First-principles data

Within GGA-PBEsol, GeTe2 (Pbcn) is found to have a min. optical phonon freq. at Γ (imag. as negative) of 16.53 cm-1.

SrMgAg2Ga2 (P-3m1) was studied in HSE, where its volume equals 22.4 Å^3/atom.

Within r²SCAN, SrMg₅As₄ (P3̄m1, No. 164) is found to have an effective mass of electrons of 0.40 m_0.

Ba₂TlInBr₅Cl (P1, No. 1) (on the lattice of Sr2TlInBr5Cl) was studied in r2SCAN+SOC, where its theoretical minimum direct band gap equals 3.394 eV.

Within rev-vdW-DF2, AlB2N3 (Cm) (at 8 GPa) is found to have a theoretical bandgap energy of 2.66 eV.

Within SCAN, CaSiN₂ (I4̄2d, No. 122) is found to have a volume of 12.0 Å^3/atom. Experimentally, CaSiN2 (Pbca) has a volume of 12.11 Å³/atom (150 K, diffraction).

Within r²SCAN, Si2GeSn (P3m1) (at 0.5 GPa) is found to have a volume change of -0.685 %.

Au₃Cu₅ (Cmmm, No. 65) (at 12 GPa) was studied in GGA-PBEsol, where its volume equals 12.8 Å^3/atom.

Within PET-OMAD-S (machine-learned potential), HgIn₂Te₃Se (Cm, No. 8) is found to have a transverse sound velocity v_t of the polycrystalline aggregate of 1.538 km/s and a Debye temperature from elastic wave velocities of 158.5 K.

MgCu₂SiSeTe₃ (Cm, No. 8) (+2.25% biaxial strain in the (001) plane, other dimensions held) was studied in HSE, where its theoretical bandgap energy equals 1.51 eV.

B₅P₃Sb₂ (R3m, No. 160) (+1% biaxial strain in the (0001) plane) was studied in r²SCAN, where its min. optical phonon freq. at Γ (imag. as negative) equals 83.77 cm-1.

Within GGA-PBEsol, InGa3P2Sb2 (Amm2) (on the lattice of InGa3P2As2) (remark: without LO-TO splitting) is found to have a highest phonon wavenumber at q = 0 (without LO–TO splitting) of 371 cm-1.

Within GGA-PBEsol, Zr₂WN₃ (P3̄m1, No. 164) is found to have a formation energy of -1.29 eV per atom.

Within evGW0@r2SCAN, AgGaTe₂ (I4̄2d, No. 122) is found to have a theoretical bandgap energy of 1.27 eV. When it is measured, the band gap is 1.36 eV.

FrNa2AsS4 (I-42m) was studied in GGA-PBEsol, where its formation energy equals -0.79 eV per atom.

Ag2ZnGeS3Se (Cm) was studied in GGA-PBEsol, where its min. optical phonon freq. at Γ (imag. as negative) equals 41.46 cm-1.

TiNbCo₆ (P4/mmm, No. 123) was studied in GGA-PBEsol, where its C13 equals 178.8 GPa, its C33 equals 274.1 GPa, its C44 equals 133.6 GPa, its maximum local spin moment equals 1.256 Bohr magnetons, its VRH Poisson's ratio equals 0.309 and its longitudinal acoustic velocity (polycrystalline average) equals 6.223 km/s.

LaPdGa₂Si (I4mm, No. 107) was studied in HSE, where its C33 equals 147.1 GPa, its C44 equals 59.93 GPa, its VRH Poisson's ratio equals 0.282, its longitudinal acoustic velocity (polycrystalline average) equals 4.762 km/s, its transverse sound velocity v_t of the polycrystalline aggregate equals 2.624 km/s and its Debye temperature from elastic wave velocities equals 324.0 K.

Within HISS, AgSr₂LaSe₄ (P2/m, No. 10) (on the lattice of NaSr2LaSe4) is found to have a theoretical minimum direct band gap of 2.657 eV.

Within LAK, BaCaSnO₄ (Cmcm, No. 63) (remark: doubtful: it includes the strain energy of another functional's geometry) is found to have a formation energy of -2.62 eV per atom.

Within r²SCAN, MgV₂O₆ (C2/m, No. 12) (-2.4% biaxial strain in the (010) plane) is found to have a volume of 12.5 Å^3/atom. In the lab, unstrained MgV2O6 (C2/m) shows a volume of 11.28 Å³/atom (diffraction).

CuGaAl (P4/nmm, No. 129) was studied in r2SCAN+SOC, where its volume equals 15.7 Å^3/atom.

Within r²SCAN, AgGeP₂ (I4̄2d, No. 122) is found to have a volume of 21.1 Å^3/atom.

Within r2SCAN+D3(BJ)-ATM, CsSrH₂F (P4/mmm, No. 123) (at 1.5 GPa) (remark: without LO-TO splitting) is found to have a highest phonon wavenumber at q = 0 (without LO–TO splitting) of 1176 cm-1.

ordered YSc₀.₅In₀.₅N₂ (P4/mmm, No. 123) was studied in r²SCAN (remark: without LO-TO splitting), where its highest phonon wavenumber at q = 0 (without LO–TO splitting) equals 501 cm-1.

SrZnAsI (R3̄m, No. 166) was studied in HSE06+D3, where its ρ equals 4.900 g/cm³, its mean nearest-neighbour distance equals 2.876 Å, its lattice parameter a equals 4.326 Å, its lattice parameter c equals 44.53 Å and its Sr-site bond length averaged over the 6 nearest neighbours equals 3.182 Å.

Mg₂SiO₄ (P3̄m1, No. 164) (+3.6% uniaxial strain along [11-20]) was studied in HSE, where its theoretical bandgap energy equals 6.55 eV. Experiment gives unstrained Mg2SiO4 (Pnma) an optical gap of 8.4 eV (optical absorption and reflectivity).

GaSeF (C2/m, No. 12) was studied in rSCAN, where its theoretical bandgap energy equals 2.51 eV.

Within HSE, LiCuGa2Se4 (I-42m) is found to have a volume of 22.5 Å^3/atom.

NbCuZn (Cmcm, No. 63) was studied in GGA-PBEsol, where its min. optical phonon freq. at Γ (imag. as negative) equals 82.27 cm-1, its λ equals 0.660 and its electron mean free path (EMFP) at 300 K equals 2.279 nm.

tetragonal perovskite SnTiO₃ (P4mm, No. 99) was studied in r²SCAN, where its lattice parameter a equals 3.805 Å, its ρ equals 5.374 g/cm³, its mean nearest-neighbour distance equals 1.946 Å and its average nearest-neighbor distance around Sn (CN = 8) equals 2.593 Å.

Within HSEsol, InGa6As5Sb2 (Imm2) (+2% biaxial strain in the (001) plane, other dimensions held) is found to have a theoretical minimum direct band gap of 0.354 eV, an E_strained − E_unstrained of 9.185 meV/atom and an average in-plane stress (σ_xx + σ_yy)/2 (tensile > 0) of 2.859 GPa.